Simulation summary

With vdW-DF-C09, we obtain for SiGeSe2S2 (P21) (2:2 superlattice) a mean electron effective mass of 1.13 electron masses. Calculations on Sn4Ca2Se3S3 (P2/c) (2:2 superlattice) with HLE17 yield a mean electron effective mass of 0.28 electron masses. Calculations on MgSr3Se2S2 (P4mm) (2:2 superlattice) with SCAN+rVV10 yield a mean electron effective mass of 0.42 electron masses. Calculations on ZnMgPN3 (Cm) (2:2 superlattice) with DFT-PBEsol yield a mean electron effective mass of 0.37 electron masses. Calculations on Ir4Ta2ScYSb4 (Pm) (1:1 superlattice) with DFT-PBEsol yield a mean electron effective mass of 0.62 electron masses. With DFT (LDA), we obtain for strontium titanate (Amm2) a mean electron effective mass of 0.56 electron masses. In experiments on SrTiO3 (Pm-3m), the electron mass is 1.5 mₑ (a cyclotron mass, at a low temperature, by quantum oscillations, on electron-doped single crystals). Calculations on Ir2TaScSb2 (Pmn21) with HLE17 yield a mean electron effective mass of 0.64 electron masses. Calculations on Al2SeSBrCl (Pm) (2:2 superlattice) with TPSS yield a mean electron effective mass of 0.42 electron masses. With vdW-DF2, we obtain for HfTiFe3As2 (R3m) (2 + 2 superlattice) (remark: doubtful) a mean electron effective mass of 6.87 electron masses. With DFT (r2SCAN), we obtain for MgBaSbH (P4/nmm) a mean electron effective mass of 0.45 electron masses. With hybrid DFT (HSE06), we obtain for zinc gallium selenide (P-42m) a mean electron effective mass of 0.16 electron masses. With DFT-PBEsol, we obtain for BaRbP (F-43m) a mean electron effective mass of 0.25 electron masses. Calculations on ZnMg3SeSTe2 (Pm) (2:2 superlattice) with DFT (LDA) yield a mean electron effective mass of 0.17 electron masses. With hybrid DFT (HSE06), we obtain for MoCa2SeO8 (I-4) (1:1 superlattice) a mean electron effective mass of 4.63 electron masses. With rVV10, we obtain for NbSe2H (R3m) a mean electron effective mass of 0.63 electron masses. With DFT (r2SCAN), we obtain for CdZnC2N4 (P-3m1) (3:3 superlattice) a mean electron effective mass of 0.68 electron masses. Calculations on t-lanthanum vanadate with DFT (r2SCAN) yield a mean electron effective mass of 1.24 electron masses. Calculations on SnPbTeSe (Cm) with r2SCAN+rVV10 yield a mean electron effective mass of 0.21 electron masses. Calculations on Pd2Lu2Li2SiGe (P3m1) (3:3 superlattice) with DFT (LDA) yield a mean electron effective mass of 0.34 electron masses. Calculations on BiYO4 (C2/c) with hybrid DFT (HSE06) yield a mean electron effective mass of 0.39 electron masses. Calculations on Al2IrCoBe8 (P-4m2) (1:1 superlattice) with DFT (r2SCAN) (remark: doubtful) yield a mean electron effective mass of 0.21 electron masses. With mTASK, we obtain for Bi2Cd2SrBaH2 (P4mm) (1:1 superlattice) a mean electron effective mass of 0.18 electron masses. Calculations on KNbO3 (Amm2) with DFT-PBEsol yield a mean electron effective mass of 0.47 electron masses. With DFT-PBEsol, we obtain for zircon-type titanium orthosilicate (remark: doubtful) a mean electron effective mass of 3.41 electron masses.